Calculated properties

LDA predicts that a (110)-oriented surface of cubic zirconium nitride (film 8.0 angstroms in thickness) has an E<sub>vac</sub> − E<sub>F</sub> of 3.23 eV. Experimentally, ZrN (Fm-3m) has a work function of 3.9 eV.

r2SCAN gives a freestanding sheet of PTe<sub>2</sub>Ti<sub>2</sub> an E<sub>vac</sub> − E<sub>F</sub> of 5.02 eV.

r2SCAN predicts that a (010)-oriented surface of Al<sub>6</sub>NbTa in No. 12 (film 3.9 angstroms in thickness) has an E<sub>vac</sub> − E<sub>F</sub> of 4.27 eV.

PBE predicts that the (110) surface of NiSi2 in Fm-3m (11.5 Å film) has an E<sub>vac</sub> − E<sub>F</sub> of 4.51 eV. As measured, NiSi2 (Fm-3m) has a work function of 5.03 eV.

PBE predicts that a (110)-oriented surface of Al<sub>3</sub>Cu in No. 123 (film 9.8 angstroms in thickness) has an E<sub>vac</sub> − E<sub>F</sub> of 4.45 eV.

rev-vdW-DF2 gives a freestanding sheet of carbon (C) in No. 69 (N = 3 layers) an E<sub>vac</sub> − E<sub>F</sub> of 4.46 eV. As measured, C (graphene) has a work function of 4.5 eV (monolayer, neutral graphene).

PBEsol gives a (110)-oriented surface of BaCa in No. 221 (film 13.1 angstroms in thickness) an E<sub>vac</sub> − E<sub>F</sub> of 2.47 eV.

r2SCAN predicts that a (100)-oriented surface of orthorhombic copper germanium selenide (film 8.1 angstroms in thickness) has an E<sub>vac</sub> − E<sub>F</sub> of 5.19 eV.

LDA gives a freestanding sheet of HfSe<sub>5</sub>Sn<sub>2</sub>Te (remark: doubtful) an E<sub>vac</sub> − E<sub>F</sub> of 5.73 eV.

PBEsol predicts that a (10-10)-oriented surface of indium (In) in No. 194 (film 8.6 angstroms in thickness) has an E<sub>vac</sub> − E<sub>F</sub> of 3.95 eV. In experiments on In (I4/mmm), the work function is 4.12 eV.

r2SCAN predicts that a (001)-oriented surface of yttrium phosphide (YP) in No. 225 (film 14.0 angstroms in thickness) has an E<sub>vac</sub> − E<sub>F</sub> of 3.99 eV.

PBEsol predicts that a (001)-oriented surface of nickel antimony sulfide (NiSbS) in No. 198 (film 5.9 angstroms in thickness) has an E<sub>vac</sub> − E<sub>F</sub> of 4.61 eV.